Calculated properties

* O3 Sc1 Sm1 (Pnma): r²SCAN (remark: 4f levels left out) computed Eg (direct) 4.99 eV [expt.: O3 Sc1 Sm1 (Pnma): optical gap = 5.55 eV (from extrapolating the direct absorption edge, at an unstated temperature, by spectroscopic ellipsometry, on a film)]
* chalcopyrite CuFeS2, single point on the r2SCAN geometry: G₀W₀@HSE06 computed Eg (direct) 1.44 eV [expt.: CuFeS2 (I-42d): smallest direct gap = 0.76 eV (film, spectroscopic ellipsometry)]
* Cs1 Lu7 Se11 (Cmce), using the r2SCAN-rVV10 relaxed structure: r²SCANh computed Eg (direct) 2.46 eV
* Na2 O7 Ti3 (P2_1/m), single point on the r2SCAN geometry: B3LYP computed Eg (direct) 5.08 eV [expt.: optical gap = 3.7 eV (pristine, undoped, UV-vis diffuse reflectance)]
* Ba1 In2 La2 Se7 (Pbam): BLYP computed Eg (direct) 0.79 eV
* gamma-CsPbI3: r²SCAN computed Eg (direct) 2.10 eV
* B6 P1 (R-3m), single point on the r2SCAN geometry: QSGW computed Eg (direct) 3.99 eV
* Cs2 Hg1 Se8 Sn3 (P2_12_12_1): r²SCAN computed Eg (direct) 1.54 eV [expt.: band gap = 1.96 eV (orthorhombic)]
* β-MnS (F-43m): PBE0 computed Eg (direct) 4.23 eV
* B1 In2 O12 P3 (P6_3/m), single point on the r2SCAN geometry: B3LYP computed Eg (direct) 6.29 eV
* pyrite-type MnSe2 (Pa-3), single point on the r2SCAN geometry: HISS computed Eg (direct) 2.31 eV
* Ga4SnSe7 (Pc): r²SCAN0 computed Eg (direct) 3.63 eV [expt.: band gap = 2.55 eV (monoclinic, single crystal)]
* As1 Cl1 Hg3 S4 (P6_3mc): BEEF-vdW computed Eg (direct) 1.77 eV
* Ba2ZnWO6 (Fm-3m): rVV10 computed Eg (direct) 3.04 eV
* langasite-type Ca3Ga3TaSi2O14: r²SCAN0 computed Eg (direct) 7.28 eV
* double perovskite Ca3WO6: r²SCANh computed Eg (direct) 4.73 eV
* In4(P2S6)3 (P21/c), on the r2SCAN+rVV10 structure: G₀W₀@HSE06 computed Eg (direct) 3.20 eV
* Br3 Ga1 (P2_1/c): vdW-DF-cx computed Eg (direct) 3.08 eV
* M'-YTaO4, single point on the r2SCAN geometry: TASK computed Eg (direct) 5.59 eV [expt.: YTaO4 (C2/c): band gap = 5.0 eV (transmittance)]
* B2 Bi4 O9 (P2_1/c): GGA-PBEsol computed Eg (direct) 2.85 eV [expt.: band gap = 3.02 eV]
* Dy4 Ga1 S9 Sb1 (Aea2), single point on the r2SCAN geometry: G₀W₀@HSE06 (remark: 4f levels left out) computed Eg (direct) 3.71 eV [expt.: band gap = 2.58 eV (orthorhombic)]
* HoNiSb (F-43m), on the r2SCAN structure: r²SCAN0 (remark: 4f levels left out) computed Eg (direct) 2.18 eV
* B3 Cs1 O5 (P2_12_12_1): HSEsol computed Eg (direct) 7.25 eV [expt.: optical gap = 7.42 eV (absorption edge)]
* 9R-BaRuO3 (R-3m): HSEsol computed Eg (direct) 1.49 eV
* KTP-type TlTiO(PO4): PBE0 computed Eg (direct) 4.85 eV
* BaHgSe2 (Pmc21), on the r2SCAN+rVV10 structure: HSE06 with spin-orbit coupling computed Eg (direct) 1.53 eV [expt.: band gap = 1.56 eV (optical diffuse reflectance spectroscopy)]
* Cl3 Cs1 In1 (I4/m): r²SCAN computed Eg (direct) 2.37 eV [expt.: optical gap = 3.0 eV (charge-ordered distorted double perovskite, 300 K, optical absorbance)]
* corundum-type Mg4Nb2O9: PBE0 computed Eg (direct) 6.14 eV
* zircon-type BiVO4: r²SCAN0 computed Eg (direct) 4.76 eV
* Sn2P2S6 (Pc): HSE06, corrected for spin-orbit coupling (remark: it relaxed far from the starting structure) computed Eg (direct) 2.96 eV
* O6 Sr2 Ta1 Y1 (P2_1/c): HSE06 computed Eg (direct) 5.55 eV [expt.: optical gap = 4.7 eV (at room temperature, from the onset of optical absorption)]
* Cs4 Ge1 P4 Se12 (Pca2_1), using the r2SCAN-rVV10 relaxed structure: PBE0 (remark: it relaxed far from the starting structure) computed Eg (direct) 2.82 eV